Calculated properties

When GeO2 (rutile, P42/mnm) is measured, the optical gap is 5.35 eV (direct-allowed transition).
Task: estimate the DFT-r2SCAN result for beta-cristobalite-type GeO2 (I-42d, tetragonal).
Answer: calculated lowest direct bandgap 4.808 eV

Task: estimate the HSE06+D3 result for C12H10Br2CdN2O4 (P-1).
Answer: calculated lowest direct bandgap 3.325 eV

Task: estimate the TPSSh result for Rb2KAu3Bi2 (R-3m) (+4.5% shear strain between [0001] and [11-20]).
Answer: calculated lowest direct bandgap 1.539 eV

Task: estimate the CAM-B3LYP result for C16H11ClO (P1, triclinic) ((001)-plane biaxial strain: +0.5%).
Answer: calculated lowest direct bandgap 5.791 eV

Task: estimate the DFT-HSE06 result for tetragonal scheelite BiVO4 ((001)-plane biaxial strain: -0.8%).
Answer: calculated lowest direct bandgap 3.482 eV, reciprocal of the direction-averaged inverse hole effective mass 1.132 m0, E_strain 1.202 meV per atom and mean biaxial stress (tension positive) -1.925 GPa

In experiments on unstrained SiO2 (P42/mnm), the optical gap is 8.75 eV (single crystal, 290 K, optical absorption threshold).
Q: What does DFT-PBEsol give for SiO2 (Cc) (+1.5% biaxial strain in the (001) plane)?
A: The calculated lowest direct bandgap is 5.562 eV.

Task: estimate the vdW-DF3-opt2 result for C12H10Cl2ZnN2O4 (P-1, triclinic).
Answer: calculated lowest direct bandgap 2.462 eV

Task: estimate the M06-SX result for CdBe4S3Te2 (Imm2, orthorhombic) (strained +3.38% in shear between [001] and [100]).
Answer: calculated lowest direct bandgap 2.205 eV